Computed values

Fe5CoRh2 (I4/mmm) was studied in r²SCAN, where its net moment equals 2.33 μB/atom.
Within r2SCAN+rVV10, Cs7Fe4Te8 (Cc) is found to have a volume of 40.3 Å³/atom. In experiments on Cs7Fe4Te8 (C2/c), the volume is 40.75 Å³/atom (diffraction).
Within r²SCAN, ErCu4Al8 (I4/mmm) is found to have a unscreened plasma energy of free electrons of 4.49 eV, a least unscreened plasma energy over polarisations of 4.42 eV, a lowest plasmon of 16.40 eV, a plasmonic quality −ε1/ε2 at 633 nm of 0.11, a sunlight absorbed by an opaque piece of 32 % and a daylight through a 10 nm film of 12 %.
AgAu5Zn3 (P6_3/mcm) was studied in r²SCAN, where its mean interband ε2 from 800 to 2500 nm equals 19.
Within r2SCAN+U, Cr2TiO4 (I4_1/amd) is found to have a hole mass (in the ab plane) of 9.8 m_e and a hole mass (along c) of 1.9 m_e.
Within r²SCAN, Ba8Zr3Sb4O24 (I4/mmm) is found to have a mean Bader charge (Ba) of 1.59 e, a mean Bader charge (Zr) of 2.65 e, a mean Bader charge (Sb) of 3.01 e and a mean Bader charge (O) of -1.36 e.
Within r²SCAN, Cr3C2 (Pnma) is found to have an electrons per atom (filled shells, Cr 3d) of 5.0, a band centre from the Fermi level (filled shells, Cr 3d) of -2.94 eV, an electrons per atom (filled shells, C 2p) of 3.3 and a band centre from the Fermi level (filled shells, C 2p) of -4.86 eV.
Ti6RhIr (Cmmm) was studied in r²SCAN, where its interband ε2 (3 eV) equals 15 and its interband ε2 (5 eV) equals 11.